Simulation summary

Crystal & Symmetry & lab value & Method & ΔH_f [eV/atom] \\
\hline
Y₃AlSb₄ & Cmmm, No. 65 & - & r2SCAN+rVV10 & -0.92 \\
AgC2Sb & P-1 & - & r2SCAN+rVV10 & 0.04 \\
Mn₂AlGe & P4/mmm, No. 123 & - & r²SCAN & -0.20 \\
BeGeW₂Te₆ & P2₁, No. 4 & - & r2SCAN+rVV10 & -0.13 \\
BaBe₃O₄ & P6̄2c, No. 190 & - & r²SCAN & -2.94 \\
BaB₈ & P4/mmm, No. 123 & - & r²SCAN & -0.28 \\
Mn(NH₂)₂ & I4̄2d, No. 122 & - & r2SCAN+rVV10 & -0.37 \\
Bi₂Ni₂S₅ & P2₁/m, No. 11 & - & r2SCAN+rVV10 & -0.40 \\
rutile MgF2 & P42/mnm & formation enthalpy -3.884 eV/atom (298 K, experimental value from the JANAF tables) & r2SCAN+rVV10 & -3.87 \\
Zr₂FeN & P6₃/mmc, No. 194 & - & r²SCAN & -0.79 \\
Pd₅Ag₂Si₃ & P1, No. 1 & - & r²SCAN & -0.47 \\
Na₆Cd₂O₂(O₂)₃ & R3m, No. 160 & - & r2SCAN+rVV10 & -1.19 \\